Simulation summary

## C10H6Ga2F4N4 in No. 12, +3% uniaxial strain parallel to [001]
r2SCAN+rVV10 results
cell volume per atom: 12 Å³ per atom

## AsCdNaO4 in No. 82
SevenNet-0 (machine-learned potential) results
cell volume per atom: 17 Å³ per atom
experimental value: AsCdNaO4 (Pnma): volume = 13.66 Å³/atom (293 K, diffraction)